Computed values

AgPb2ClBr4 in C2/m, (100) slab, d_slab = 11.9 Å by DFT-HSE06 => calculated energy gap 3.0 eV
Hf2S3, (010) film, about 11 Å thick by DFT-HSE06 => calculated energy gap 0.0 eV
Sc2Cu2Sn in Cmmm, (110) surface, 15.8 Å film by HISS => calculated energy gap 0.0 eV
K6AsBi in P-6m2, (11-20) slab, d_slab = 5.9 Å by DFT-PBEsol (remark: doubtful: the gap is so narrow that the bands may be crossed or inverted) => calculated energy gap 0.1 eV
Fe2P2O7 in C2/m by HSE12s => calculated energy gap 4.4 eV
Y3C2, (11-20) slab, ≈7 Å thick, Y → Sc substitution at the outermost Y sites by rev-vdW-DF2 => calculated energy gap 0.0 eV
Au6Cu5In, (001) film, about 13 Å thick ({110} on the underlying cubic axes), with Ag for the outermost Au by DFT-PBEsol => calculated energy gap 0.0 eV
SrAu2Al2 in P4/nmm, (100) slab, d_slab = 8.9 Å by WC => calculated energy gap 0.0 eV
Ra2TlTaO6 in Fm-3m, (110) slab, d_slab = 9.0 Å by DFT-HSE06 => calculated energy gap 1.7 eV
Pd4Cu3In2 in C2/m by DFT-HSE06 => calculated energy gap 0.0 eV
Cs2PtHgBr6 in I4/mmm, (100) slab, d_slab = 11.7 Å by HSE12 => calculated energy gap 2.4 eV
Pb2CdO2I2 in C2/m, sheet, 2 layers by DFT (LDA) => calculated energy gap 2.2 eV
Y3Pd2Zn in P-3m1 by HISS => calculated energy gap 0.0 eV
Cd4HgTe5 in Cm by DFT-HSE06 => calculated energy gap 1.1 eV; vs observed: Cd4HgTe5 (alloy, F-43m): band gap = 1.05 eV (300 K, optical transmission)
IrTe5 in C2/m, (010) surface, 4.1 Å film by DFT-HSE06 => calculated energy gap 0.0 eV
LaRh3In4 in Im-3m by LDA (VWN) => calculated energy gap 0.0 eV
PtAu3In2 in C2/m, (100) surface, 6.3 Å film by DFT-HSE06 => calculated energy gap 0.0 eV
GaAl3AsP2Bi in Cm by HISS => calculated energy gap 1.1 eV
ZnWO4 (zinc tungstate) in P2/c by DFT-HSE06 => calculated energy gap 4.5 eV
ScNb8 in I4/mmm by DFT-r2SCAN => calculated energy gap 0.0 eV
YRh2Zn2 in P4/mbm, (101) surface, 11.2 Å film by HISS => calculated energy gap 0.0 eV
AgGaP2S6 in C2 by DFT (LDA) => calculated energy gap 0.8 eV
In4AlAs5 in I-4 by DFT-HSE06 => calculated energy gap 0.9 eV
Ag4Hg2SiGeS2Te6 in Cm by HSE12 => calculated energy gap 1.1 eV